C₂₀H₈S₂ (P2₁/c) (at 2 GPa) was studied in rVV10, where its V/N equals 9.6 Å³ per atom. When C20H8S2 (P21/c) at ambient pressure is measured, the volume is 10.75 Å³/atom (173 K, diffraction).

CH₄N₂Se (P4/nmm) was studied in rev-vdW-DF2, where its V/N equals 12.0 Å³ per atom.

KLaI4 (P4/mmm) was studied in LAK, where its V/N equals 44.5 Å³ per atom.

AuAgS₄ (P2/c) (+3% biaxial strain in the (001) plane) was studied in PBEsol, where its V/N equals 20.4 Å³ per atom.

Within r2SCAN, Zn₄Cu₃ (I4/mmm) (-3% uniaxial strain along [110]) is found to have a V/N of 12.6 Å³ per atom.

ZrPt₅Cu₂ (I4/mmm) was studied in LDA, where its V/N equals 14.3 Å³ per atom.

Rb₂I₃BrF₂ (Amm2) (Amm2 order with 0% unlike pairs) was studied in PBEsol, where its V/N equals 33.4 Å³ per atom.

Within HSE06, Li₂CaMgCl₆ (R3) is found to have a V/N of 21.8 Å³ per atom.

Nb2RuCo3 (R-3m) (-1.5% biaxial strain in the (0001) plane) was studied in MACE-MPA-0 (machine-learned potential), where its V/N equals 13.2 Å³ per atom.

Within rev-vdW-DF2, BiSe₂ (C2/m) is found to have a V/N of 27.7 Å³ per atom.

TiW₂AlC₂ (P6₃/mmc) (+1.5% biaxial strain in the (0001) plane) was studied in SevenNet-l3i5 (machine-learned potential), where its V/N equals 12.6 Å³ per atom.

Within PET-OMat-S (machine-learned potential), Zr₂CoPdSi₂ (C2/m) is found to have a V/N of 15.8 Å³ per atom.

Within HSE06+D3, S (C2/c) (at 6 GPa) is found to have a V/N of 20.2 Å³ per atom. When S (Fddd) at ambient pressure is measured, the volume is 26.15 Å³/atom (293 K, diffraction).

Within PBEsol, BiSbO₄ (Cmmm) is found to have a V/N of 14.3 Å³ per atom. Measurements on BiSbO4 (C2/c) find a volume of 12.86 Å³/atom (293 K, diffraction).

In₄Al₃P₆Sb (R3m) was studied in PET-OMAD-S (machine-learned potential), where its V/N equals 24.4 Å³ per atom.

BaCu₂SnS₄ (I222) (at 1 GPa) was studied in r2SCAN, where its V/N equals 23.6 Å³ per atom.